Simulation summary

At the PET-OMat-S (machine-learned potential) level, tin dioxide (space group C2/m, No. 12) shows a volume of 15 Å³/atom. Experimentally, SnO2 (P42/mnm) has a volume of 11.91 Å³/atom (diffraction).
According to LDA, Cu<sub>2</sub>Al<sub>3</sub> (space group P-3m1, No. 164) has a density of states within about 0.2 eV of the Fermi energy of 0.240 states/eV per atom.
At the r2SCAN level, SrCu<sub>2</sub>O<sub>3</sub> (space group Pmmn, No. 59) (-0.5% uniaxial strain parallel to [001]) shows a volume of 13 Å³/atom.
At the PBEsol level, PbCdSn2Te4 (space group P2/m) shows a formation energy of -0.3 eV per atom.